formula, space group, system, functional, remark, result, measured
Zr3O (11-26) surface, R-3c, -, r2SCAN, -, work function 3.24 eV, -
CaPbTe2, R-3m, against: Si, G0W0@r2SCAN, -, calculated band gap by G0W0 2.36 eV, -
Cu2ZnSnTe3Se, Cm, -, r2SCAN, with spin-orbit coupling, energy above competing phases 41 meV/atom, -
Ca3Rh4Sn4, I-43m, -, r2SCAN, -, calculated band gap 0.00 eV, -
IrW7Se16, Amm2, -, r2SCAN+rVV10, -, calculated band gap 0.00 eV, -
ScGe, Cmcm, (001) surface, r2SCAN+rVV10, -, surface energy 1.45 J/m2, -
Na4SnSe4, P-42_1c, -, r2SCAN, -, net moment 0.00 μB/atom, -
TaO2Br, Cmcm, -, r2SCAN+rVV10, no self-trapped carrier was found, electron self-trapping energy 0.00 eV, -
LaCu8Al4, I4/mmm, -, r2SCAN, -, volume 14.4 Å³/atom, -
CeScSi, I4/mmm, -, r2SCAN+rVV10, -, volume 24.4 Å³/atom, volume = 24.26 Å³/atom (diffraction)
LiTi3Rh4 (11-20) surface, R-3m, -, r2SCAN, -, surface energy 1.93 J/m2, -
CuHg2Te3 (130) surface, Imm2, -, r2SCAN+rVV10, -, work function 5.23 eV, -
imiterite Ag2HgS2 (001) surface, -, -, r2SCAN+rVV10, perhaps lowered by a distortion, surface energy 0.51 J/m2, -
Li5RhZn2, Pbam, -, r2SCAN, -, density 3.80 g/cm³; energy above competing phases 31 meV/atom; cohesive energy 2.22 eV/atom; states at Fermi level 0.29 per eV per atom, -
PdPt6Sb, Fm-3m, (111) surface, r2SCAN, -, surface energy 1.35 J/m2, -
FeGaSn, I4mm, -, r2SCAN, -, density 8.20 g/cm³; energy above competing phases 341 meV/atom; cohesive energy 3.31 eV/atom; states at Fermi level 0.40 per eV per atom, -
Ca3Pd2, R-3, -, r2SCAN, -, net moment 0.00 μB/atom, -
Ruddlesden–Popper K2SrTa2O7, -, -, r2SCAN, -, net moment 0.00 μB/atom, -
Ta2Mo2O11, R-3m, "scheme: MBD-FI, parts: layers", HSE06+TS (on r2SCAN+D4's structures), -, exfoliation energy in HSE06+TS 38.79 meV/Å², -
TiV2, I4/mmm, -, r2SCAN, -, bulk modulus 114 GPa, -
ordered ScMg1.5Hg1.5, R3m, -, r2SCAN, -, energy of formation -0.37 eV/atom, -
SrIn2As2, P63/mmc, -, r2SCAN+rVV10, -, volume 28.1 Å³/atom, -
LaNd3Ga4O12, Pm, -, r2SCAN, -, shear modulus 90 GPa; Young's modulus 232 GPa, -
Ti15VO24, P1, -, r2SCAN+U, -, shear modulus 74 GPa; Young's modulus 198 GPa, -
HgAsP (01-15) surface, R3m, -, r2SCAN+rVV10, may be polar, surface energy 0.52 J/m2, -
MgSi23, Pm-3n, interstitial H, r2SCAN, -, binding energy of one added H atom -0.53 eV; volume that one added H atom takes up 2.8 Å³; change of the cell's net moment with one H atom added 0.00 μB, -
TiSiO4 (100) surface, F-43m, -, r2SCAN, -, surface energy 0.48 J/m2, -
In8Al(AsF6)7F6, R-3, -, r2SCAN, -, largest atomic moment 0.19 μB; magnetisation 0.00 T; lead of parallel spins over the best other order -3 meV per magnetic atom, -
TiWB, Cmcm, (010) surface, "PET-MAD, on structures that it relaxed and DFT didn't", "on the Ti side of (010), with the saddle 3.45 eV below the gas", "barrier to splitting gaseous CO by a learned potential, which relaxed the structures 0.00 eV", -
GaSn2Bi (01-15) surface, R3m, -, r2SCAN+rVV10, -, surface energy 0.69 J/m2, -
Sc4TiN5, C2/m, -, r2SCAN, -, bulk modulus 228 GPa, -
Ag2GeO3, P212121, -, r2SCAN, -, volume 14.3 Å³/atom, -